DFT results

LDA run on PbCdCs2F6 in Fm-3m finished: bulk elastic modulus = 68 GPa
PBE+D3(BJ) run on Na2AlGaSe2Te2, sheet finished: theoretical electronic band gap = 0.0 eV
LDA run on Au5Ba in P6/mmm finished: DOS within ~0.2 eV of E_F = 0.444 states/eV per atom
r2SCAN run on Ga5N2P2As in R3m finished: DOS within ~0.2 eV of E_F = 0.062 states/eV per atom
PBEsol run on ordered Al0.5Ga0.5P0.75As0.25 in Pm, +1.6% [100] uniaxial strain, lateral dimensions fixed finished: mean nearest-neighbour (NN) spacing = 2.381 Å, shortest bond length from Ga to its first coordination sphere = 2.374 Å, largest Ga–ligand distance in the first coordination shell = 2.471 Å
PBEsol run on Co6TiGe6 in P6/mmm, under biaxial strain of +1% in the (11-20) plane finished: strain component in the direction normal to (11-20) = -0.668 %
r2SCAN run on antifluorite Mg2Sn in Fm-3m (remark: without LO-TO splitting) finished: ω_max(Γ) = 228 cm⁻¹; vs measured: highest zone-centre phonon 221 cm⁻¹ (antifluorite, ceramic, 300 K, Raman spectroscopy)
PBE+D3 run on BiHgO2 in P21/m (remark: doubtful: it includes the strain energy of another functional's geometry) finished: E_form = -0.8 eV per atom
PBE run on HfTaNbTiO8 in Cmm2 finished: unit cell dimension a = 6.802 Å, b lattice parameter = 6.809 Å, c-axis lattice parameter = 6.214 Å, ρ_calc = 7.250 g cm⁻³, mean nearest-neighbour (NN) spacing = 2.029 Å
LDA run on Sn7ZnO8 in I4mm finished: theoretical electronic band gap = 0.0 eV
r2SCAN run on Al3AsSb2 in P3m1 finished: frequency of the lowest Γ-point optical mode (negative values denote imaginary frequencies) = 50.53 cm⁻¹
PBEsol run on 2H-indium monoarsenide finished: bulk elastic modulus = 55 GPa; vs measured: InAs (phase not stated): bulk modulus 57.9 GPa (293 K, from single-crystal elastic constants)